Simulation summary

crystal; space group; case; method; remark; result; experiment
W2MoNi; P4/mmm; -; HSE06 hybrid DFT; -; "elastic tensor component C13 282.7 GPa; elastic tensor component C33 300.8 GPa; elastic tensor component C44 154.5 GPa; Poisson's ratio (Hill) 0.405; longitudinal wave velocity of the polycrystalline aggregate 4.912 km/s; aggregate shear-wave velocity VS 1.964 km/s"; -
LaZn4In; Cmmm; -; PET-OMAD-S (machine-learned potential); -; mean atomic volume 18.9 Å^3/atom; -
AgHfSc₂; P4/mmm, No. 123; -; MACE-MPA-0 (machine-learned potential); -; "shear modulus (VRH average) 37.07 GPa; polycrystalline Young's modulus (Hill) 95.23 GPa; elastic tensor component C11 132.0 GPa; elastic tensor component C12 30.91 GPa; elastic tensor component C13 59.69 GPa; elastic tensor component C33 97.98 GPa"; -
gamma-nitrogen (N); -; P = 3 GPa; DD-RSH-CAM; -; computed minimum vertical band gap 13.09 eV; N2 (Pa-3): optical gap = 8.5 eV (film, 6 K, VUV absorption)
GaNi₂Ca; R3̄m, No. 166; -; rSCAN; -; mean atomic volume 17.8 Å^3/atom; -
In₂SrP₂; R3̄m, No. 166; -; DFT (PBEsol); without LO-TO splitting; highest-frequency Γ mode without LO–TO splitting 271 cm-1; -
Ga₂CuCaSi; Imm2, No. 44; -; DFT (PBEsol); -; "longitudinal wave velocity of the polycrystalline aggregate 5.203 km/s; aggregate shear-wave velocity VS 2.971 km/s; θD from the mean sound velocity 380.0 K"; -
ordered AlP₀.₂₅As₀.₇₅; P3m1, No. 156; -; PET-OMat-S (machine-learned potential); -; "elastic tensor component C44 34.90 GPa; Poisson's ratio (Hill) 0.249; Vickers hardness (empirical model) 6.237 GPa; longitudinal wave velocity of the polycrystalline aggregate 6.114 km/s; aggregate shear-wave velocity VS 3.535 km/s; θD from the mean sound velocity 411.8 K"; -
IrNb₈; I4/mmm, No. 139; -; DFT (PBEsol); -; "DOS within ~0.2 eV of EF 0.816 states/eV per atom; shear modulus (VRH average) 65.01 GPa; polycrystalline Young's modulus (Hill) 176.4 GPa; elastic tensor component C11 321.6 GPa; elastic tensor component C12 148.5 GPa; elastic tensor component C13 152.6 GPa"; -
Ba₂BO₃Br; P321, No. 150; -; DFT-LDA; -; "direction-averaged optical dielectric constant 3.157; static refractive index n(0) averaged over directions 1.777; ne − no -0.018"; -
RhMnF₆; R3̄, No. 148; -; r²SCAN-L; "not the ground state; doubtful: it includes the strain energy of another functional's geometry"; formation energy from the elements -2.14 eV atom⁻¹; -
AlZnSr₂; R3m, No. 160; -; DFT (PBEsol); doubtful; ħω_p,c 3.604 eV; -
GaZn₃AlSe₆; R3m, No. 160; fixed ScZn₃GaSe₆ cell; PET-OMAD-S+D3(BJ) (machine-learned potential); without LO-TO splitting; highest-frequency Γ mode without LO–TO splitting 351 cm-1; -
LiAu; I4₁/amd, No. 141; -; WC; -; "DOS within ~0.2 eV of EF 0.276 states/eV per atom; average vF 8.801 10⁵ m/s"; -
1T-hafnium disulfide; -; applied [11̄00]–[112̄0] shear of +3%; r²SCAN0; -; computed band gap Eg 2.70 eV; unstrained HfS2 (1T layered, P-3m1): band gap = 2.0 eV
ordered In₀.₂₅Al₀.₇₅Sb; R3m, No. 160; -; r2SCAN meta-GGA; -; "calculated density 4.598 g cm⁻³; mean nearest-neighbour distance 2.689 Å; lattice constant a 4.432 Å; lattice parameter c 43.49 Å; mean distance d_avg of the 4 nearest atoms from the In site 2.787 Å"; -
PtIr₂Ti₃; P4/mmm, No. 123; -; HSE06 hybrid DFT; -; "DOS within ~0.2 eV of EF 0.642 states/eV per atom; shear modulus (VRH average) 94.31 GPa; polycrystalline Young's modulus (Hill) 250.2 GPa; elastic tensor component C11 409.7 GPa; elastic tensor component C12 154.8 GPa; elastic tensor component C13 161.6 GPa"; -
ilmenite-type MnCoO₃; -; -; AM05+SOC; -; computed band gap Eg 0.00 eV; -
Ag₃Y₂Ba; P4/mmm, No. 123; -; vdW-DF2; -; DOS within ~0.2 eV of EF 0.839 states/eV per atom; -
AuSr₂As; Fm3̄m, No. 225; -; PBE0; -; computed minimum vertical band gap 1.615 eV; -
In₅ScN₆; P4̄m2, No. 115; -; DFT-LDA; doubtful: it includes the strain energy of another functional's geometry; formation energy from the elements -0.62 eV atom⁻¹; -
VCo₂Si₂; I4/mmm, No. 139; -; r2SCAN meta-GGA; -; DOS within ~0.2 eV of EF 0.581 states/eV per atom; -
Ge₂Sb₂O; Cmc2₁, No. 36; -; r2SCAN meta-GGA; doubtful: the gap is so narrow that the bands may be crossed or inverted; computed minimum vertical band gap 0.339 eV; -
ordered Ta₀.₇₅Nb₀.₂₅CoGe; P4̄3m, No. 215; -0.5% axial strain in the [110] direction; HSE12; -; min. optical phonon freq. at Γ (imag. as negative) 120.7 cm-1; -
ordered Sr₀.₅Ca₀.₅Ag₂S₂; C2/m, No. 12; fixed BaCaAg₄S₄ cell; HSE06 hybrid DFT; -; "mean nearest-neighbour distance 2.732 Å; mean distance d_avg of the 6 nearest atoms from the Sr site 3.010 Å"; -
GaMn; P2₁3, No. 198; P = 10 GPa; MACE-MPA-0 (machine-learned potential); without LO-TO splitting; highest-frequency Γ mode without LO–TO splitting 270 cm-1; -
Ti₃W₄; R3m, No. 160; -; MACE-MPA-0 (machine-learned potential); -; mean atomic volume 16.1 Å^3/atom; -
Ag₂GeMoN₄; I4̄, No. 82; -; r²SCAN+rVV10; -; computed band gap Eg 0.74 eV; -
Sn₂CdBeSb₄; I4̄, No. 82; -; PET-OMAD-S (machine-learned potential); without LO-TO splitting; highest-frequency Γ mode without LO–TO splitting 453 cm-1; -
YRhAl5; P4/mmm; -; DFT (PBEsol); -; electrical resistivity at 300 K 10.8 micro-ohm cm; -
Au2BrI; P-421m; at 0.5 GPa; HSE06+D3(BJ); -; mean atomic volume 28.2 Å^3/atom; -
Al₂GaB₂P₅; Imm2, No. 44; -; HSE12; -; computed band gap Eg 1.46 eV; -